Computed values

1. Ruddlesden–Popper Ba3Zr2O7: Boltzmann equation in r2SCAN off-diagonal fraction κOD/κL at 300 K (BTE, r2SCAN) 14.27 %, κL,max/κL,min at 300 K (r2SCAN, BTE) 1.81, minimum over directions of the lattice thermal conductivity κl at 300 K from r2SCAN Boltzmann transport 2.03 W/m·K, mean phonon Γ/ω at 300 K (r2SCAN BTE) 4.46 %, BTE-calculated mean phonon thermal conductivity κph at 300 K using the r²SCAN functional 3.12 W/m·K, mean phonon thermal conductivity κph at 300 K and 20 nm grain size calculated with the r2SCAN functional 2.15 W/m·K
2. CuNbN2 (#166): r2SCANh computed band gap Eg 1.08 eV; vs lab value: optical gap 1.3 eV (optical absorption onset)
3. YGa3 (Pm-3m), (221) surface: DFT-r2SCAN γ_surf 0.85 J/m2
4. SnVO4 (#65): HSE06, on the structure from r2SCAN+U, of the electrons alone, at long wavelengths n_HSE06 2.303, optical birefringence from the HSE06 hybrid functional 0.290
5. FeGa2Al6 (P-1): DFT-r2SCAN bulk modulus 82 GPa
6. LaSc2O4 (#63): DFT-r2SCAN ρ_calc 5.46 g/cm³, signed distance to the hull of all other phases (positive above) 71 meV atom⁻¹, cohesive energy (E_coh) 6.93 eV per atom, density of states at the Fermi level 0.20 per eV per atom
7. SrMg3Ga2 (C2/m): vdW-DF-cx magnetic moment 0.00 μB per atom
8. kesterite Cu2BeSnSe4: DFT-r2SCAN r2SCAN electronic dielectric constant 10.27